{"formula": "Hf2 O8 Si1 Ti1", "sg": "Cmm2", "case": "neutral O vacancy (site 2 of 4), supercell size: 24 atoms", "xc": "PBE", "calculated largest Eg near the Fermi energy [eV]": 2.027, "calculated electronic gap between occupied and empty levels [eV]": 0.042}
{"formula": "Li1 Na2 O6 Rh3", "sg": "C2/m", "xc": "HSE06", "calculated largest Eg near the Fermi energy [eV]": 3.156, "calculated electronic gap between occupied and empty levels [eV]": 3.156}
{"formula": "Mg2ZnO3", "sg": "P-3m1", "xc": "PBE0", "calculated largest Eg near the Fermi energy [eV]": 5.715, "calculated electronic gap between occupied and empty levels [eV]": 5.715}
{"formula": "ordered W0.5Mo0.5Te0.5Se1.5", "sg": "Cm", "case": "neutral O in an interstitial position, supercell size: 24 atoms", "xc": "PBE0@PBE", "calculated largest Eg near the Fermi energy [eV]": 1.543, "calculated electronic gap between occupied and empty levels [eV]": 1.543}
{"formula": "Ge3 N8 Si2 Zr1", "sg": "Imm2", "case": "Sn atom occupying a Ge lattice site (6-fold site), substituted fraction x = 1/6", "xc": "PBEsol", "calculated largest Eg near the Fermi energy [eV]": 1.526, "calculated electronic gap between occupied and empty levels [eV]": 1.526}
{"formula": "rock-salt ZnO", "xc": "HSE06@PBE", "calculated largest Eg near the Fermi energy [eV]": 2.505, "calculated electronic gap between occupied and empty levels [eV]": 2.505, "experiment": "ZnO (wurtzite, P63mc): band gap = 3.35 eV (300 K, direct)"}
{"formula": "GeSiO4", "sg": "Cmmm", "xc": "HSE06@PBE", "calculated largest Eg near the Fermi energy [eV]": 5.186, "calculated electronic gap between occupied and empty levels [eV]": 5.186}
{"formula": "Ge1 O6 Si2", "sg": "C2", "case": "Ga atom occupying a Ge lattice site, substituted fraction x = 1/4", "xc": "LDA", "calculated largest Eg near the Fermi energy [eV]": 4.449, "calculated electronic gap between occupied and empty levels [eV]": 0.000}
{"formula": "ordered Al0.5Ga0.5Te", "case": "two-dimensional crystal", "xc": "r2SCAN", "calculated largest Eg near the Fermi energy [eV]": 1.636, "calculated electronic gap between occupied and empty levels [eV]": 1.636}
{"formula": "ordered Sc0.8In0.2N", "sg": "I4/m", "xc": "HSE03", "calculated largest Eg near the Fermi energy [eV]": 1.774, "calculated electronic gap between occupied and empty levels [eV]": 1.774}
{"formula": "calcite-type AlBO3", "sg": "R-3c", "xc": "PBEsol", "calculated largest Eg near the Fermi energy [eV]": 5.796, "calculated electronic gap between occupied and empty levels [eV]": 5.796}
{"formula": "Mg1 O3 Zn2", "sg": "Pmm2", "xc": "HSE06@PBE", "calculated largest Eg near the Fermi energy [eV]": 3.149, "calculated electronic gap between occupied and empty levels [eV]": 3.149, "experiment": "Mg1 O3 Zn2 (alloy, P63mc): band gap = 3.99 eV (film, optical transmission)"}
{"formula": "CuPt-ordered Ga0.5Al0.5As", "case": "Sn atom occupying an Al lattice site, substituted fraction x = 1/7", "xc": "PBE", "calculated largest Eg near the Fermi energy [eV]": 0.724, "calculated electronic gap between occupied and empty levels [eV]": 0.000}
{"formula": "ordered Mg0.5Zn0.5Cl2", "sg": "P2/m", "xc": "HSE06@PBE", "calculated largest Eg near the Fermi energy [eV]": 5.827, "calculated electronic gap between occupied and empty levels [eV]": 5.827}
{"formula": "cubic Si3N4", "xc": "WC", "calculated largest Eg near the Fermi energy [eV]": 3.308, "calculated electronic gap between occupied and empty levels [eV]": 3.308, "experiment": "band gap = 4.8 eV (c (cubic))"}
{"formula": "ordered Mg0.5Zn0.5Se", "sg": "R-3m", "case": "Ga atom occupying a Zn lattice site, substituted fraction x = 1/7", "xc": "r2SCAN", "calculated largest Eg near the Fermi energy [eV]": 0.540, "calculated electronic gap between occupied and empty levels [eV]": 0.000}
{"formula": "ordered PbS0.5Se0.5", "sg": "R-3m", "case": "+1.5% biaxial strain in the (0001) plane ({111} of the parent cubic lattice)", "xc": "r2SCAN", "calculated largest Eg near the Fermi energy [eV]": 0.393, "calculated electronic gap between occupied and empty levels [eV]": 0.393, "experiment": "unstrained PbS0.5Se0.5 (alloy, Fm-3m): band gap = 0.33 eV (300 K)"}
{"formula": "MoSSe", "case": "Cl substituting for Se in a sheet, 14.3% Cl", "xc": "HSEsol", "remark": "doubtful: the cells may be in different spin or electronic states, so their differences needn't come from the stated change", "calculated largest Eg near the Fermi energy [eV]": 1.688}
{"formula": "ordered Ga0.75In0.125Al0.125N", "sg": "P-42m", "case": "C atom occupying a N lattice site (next to 3 Ga and 1 In), dopant: C, 6.25%", "xc": "PBEsol", "calculated largest Eg near the Fermi energy [eV]": 1.175, "calculated electronic gap between occupied and empty levels [eV]": 0.000}
{"formula": "H2 K1 N1", "sg": "P21/m", "xc": "PBEsol", "calculated largest Eg near the Fermi energy [eV]": 2.110, "calculated electronic gap between occupied and empty levels [eV]": 2.110}
{"formula": "karrooite (MgTi2O5)", "sg": "Cmcm", "xc": "PBE", "calculated largest Eg near the Fermi energy [eV]": 2.779, "calculated electronic gap between occupied and empty levels [eV]": 2.779, "experiment": "band gap = 3.6 eV (298 K)"}
{"formula": "wurtzite AlP", "sg": "P63mc", "case": "O substituting for P, 1 in 18", "xc": "RPBE", "calculated largest Eg near the Fermi energy [eV]": 0.989, "calculated electronic gap between occupied and empty levels [eV]": 0.000, "experiment": "undoped AlP (zincblende, F-43m): band gap = 2.41 eV (300 K, indirect)"}
{"formula": "Ga1 N1", "sg": "Cmc21", "case": "-1.2% biaxial strain in the (11-20) plane", "xc": "HSE06", "calculated largest Eg near the Fermi energy [eV]": 3.344, "calculated electronic gap between occupied and empty levels [eV]": 3.344, "experiment": "unstrained Ga1 N1 (2H, P63mc): band gap = 3.39 eV (300 K)"}
{"formula": "K3Cl2Br", "sg": "P-3m1", "case": "neutral Br vacancy, 36-atom cell", "xc": "PBE", "calculated largest Eg near the Fermi energy [eV]": 3.698, "calculated electronic gap between occupied and empty levels [eV]": 0.052}
{"formula": "TiS3", "sg": "P21/m", "case": "N substituting for S (site 2 of 3), 1 in 24", "xc": "PBE+D3(BJ)", "calculated largest Eg near the Fermi energy [eV]": 0.207, "calculated electronic gap between occupied and empty levels [eV]": 0.000, "experiment": "undoped TiS3 (P21/m): band gap = 1.3 eV"}
{"formula": "Ge2Si", "sg": "P3m1", "case": "As substituting for Si (site 3 of 4), 1 in 12", "xc": "GFN1-xTB (tight binding)", "calculated largest Eg near the Fermi energy [eV]": 0.280, "calculated electronic gap between occupied and empty levels [eV]": 0.000}
{"formula": "C2 Si1 Ti1", "sg": "R3m", "case": "neutral native Ti interstitial, supercell size: 28 atoms", "xc": "r2SCAN", "remark": "doubtful: the moment doesn't fit the electron count, so bands are partly filled on this k-mesh", "calculated largest Eg near the Fermi energy [eV]": 0.597, "calculated electronic gap between occupied and empty levels [eV]": 0.000}
{"formula": "Ba2 O6 Sn1 Ti1", "sg": "Fm-3m", "case": "Bi atom occupying a Sn lattice site, substituted fraction x = 1/4", "xc": "SCAN", "calculated largest Eg near the Fermi energy [eV]": 0.877, "calculated electronic gap between occupied and empty levels [eV]": 0.000}
{"formula": "Cd1 I4 Pb1", "sg": "R-3m", "case": "neutral Cd vacancy, supercell size: 24 atoms", "xc": "HSE06", "remark": "doubtful: the moment doesn't fit the electron count, so bands are partly filled on this k-mesh", "calculated largest Eg near the Fermi energy [eV]": 2.721, "calculated electronic gap between occupied and empty levels [eV]": 0.000, "total spin magnetic moment of the cell [μB]": 1.75, "maximum local spin moment [μB]": 0.205}
{"formula": "Cd1 S6 Zn5", "sg": "P3m1", "case": "neutral S vacancy (site 3 of 6), supercell size: 36 atoms", "xc": "HSE06@PBE", "calculated largest Eg near the Fermi energy [eV]": 2.389, "calculated electronic gap between occupied and empty levels [eV]": 2.389}
{"formula": "K3ClI2", "sg": "C2/m", "case": "neutral O interstitial, under +2.4% of biaxial strain in the (11-20) plane (on the ordered crystal's own axes), 24-atom cell", "xc": "HSE06@PBE", "calculated largest Eg near the Fermi energy [eV]": 3.669, "calculated electronic gap between occupied and empty levels [eV]": 3.669}
{"formula": "Mo1 S2", "case": "Sb atom occupying a S lattice site in a sheet, dopant: Sb, 4.17%", "xc": "HSE03", "remark": "doubtful: the k-mesh, or the interpolation on it, may be too coarse", "calculated largest Eg near the Fermi energy [eV]": 1.505, "calculated electronic gap between occupied and empty levels [eV]": 0.235}